We ran DD-RSH-CAM on CClF₃ (Cmc2₁) and found that its calculated Eg is 12.17 eV.
When GaSiSe₃ (P3̄1m) is calculated with HSE06, the calculated Eg is 1.58 eV.
We ran HSE06 on La₁₇MnSn₆O₃₆ (P1) and found that its calculated Eg is 1.51 eV.
When Bi3InO6 (Cmc21) is calculated with HSE06, the calculated Eg is 3.19 eV.
When CsGd₂Ag₃Te₅ (Cmcm) is calculated with HSE06, the calculated Eg is 1.66 eV.
We ran HSE06 on MgBe₂N₂ (P3̄m1) and found that its calculated Eg is 5.41 eV.
When Tl₄SiS₄ (Cc) is calculated with G0W0 with spin-orbit coupling, the calculated Eg is 2.68 eV. In experiments on Tl4SiS4 (phase not stated), the band gap is 2.2 eV.
When double perovskite Ba₂CaTeO₆ is calculated with evGW0, the calculated Eg is 6.32 eV.
When Hf₂ZrN₂ (R3̄m) is calculated with HSE06, the calculated Eg is 0.00 eV.
We ran HSE06 on Sr₂Cu₂HfSe₅ (C2/m) and found that its calculated Eg is 0.75 eV.
We ran G0W0 with spin-orbit coupling on orthorhombic perovskite SrHfO₃ (Pnma) and found that its calculated Eg is 6.47 eV. When SrHfO3 (Pnma) is measured, the band gap is 6.1 eV (film, spectroscopic ellipsometry).
We ran r2SCAN on HfNiBi (Pmma) and found that its calculated Eg is 0.00 eV.